Simulation summary

- TaTiMo$_{2}$ [Cmm2]: GGA-PBEsol near-Fermi-level density of states (DOS, window half-width ≈ 0.2 eV) 1.091 states/eV per atom, ⟨v$_{F}$⟩ 3.785 10⁵ m/s, G$_{H}$ 73.02 GPa, E$_{VRH}$ 196.1 GPa, ħω_p (directional average) 6.148 eV, mean ρ$_{0}$ × λ over crystal directions 6.694 10⁻¹⁶ Ω m²
- NaCl-type silver chloride, pressure: 6 GPa: DFT-LDA (remark: without LO-TO splitting) highest Γ-point phonon frequency 165 1/cm; vs experimental value: AgCl (Fm-3m) at ambient pressure: highest zone-centre phonon 119 cm⁻¹ (25 K, far-infrared reflection)
- Nb2CGa [P63/mmc], on the lattice of Nb2CP: r2SCAN meta-GGA near-Fermi-level density of states (DOS, window half-width ≈ 0.2 eV) 0.352 states/eV per atom
- ZrNb3C4 [Pm-3m]: PET-OMAD-S (machine-learned potential) formation enthalpy -0.72 eV/atom